Calculated properties

- tin chloride (SnCl2) (space group #12): HSE06 theoretical direct band gap 3.199 eV, direction-averaged hole mass mh (harmonic mean) 1.461 m_0 [measured: SnCl2 (Pnma): band gap 3.9 eV]
- mercury vanadium oxide (HgVO3) (space group #2): HSE06+D3(BJ) theoretical direct band gap 3.111 eV
- thallium hafnium selenide (Tl2HfSe3) (space group #11), (010)-oriented surface, 5.9 Å slab: HISS theoretical direct band gap 2.488 eV
- Al2Se3 (space group Imm2), (110) surface, 14.5 Å film: HSE06 theoretical direct band gap 3.174 eV [measured: bulk Al2Se3 (defect wurtzite, P63mc): band gap 3.1 eV (300 K)]
- (10-11)-oriented Ge2O6Zr surface (space group #162), 12.4 Å slab: HSEsol theoretical direct band gap 5.038 eV
- strontium telluride (SrTe) (space group #194), (11-20)-oriented surface, 11.5 Å slab: vdW-DF2 theoretical direct band gap 1.774 eV [measured: bulk SrTe (Fm-3m): smallest direct gap 3.6 eV (optical spectroscopy)]
- (100)-oriented Cd3Hg2S4Se surface (space group #119), 6.3 Å slab: HISS theoretical direct band gap 2.173 eV
- AgN2NaO4 (space group #43): HSE06 theoretical direct band gap 3.839 eV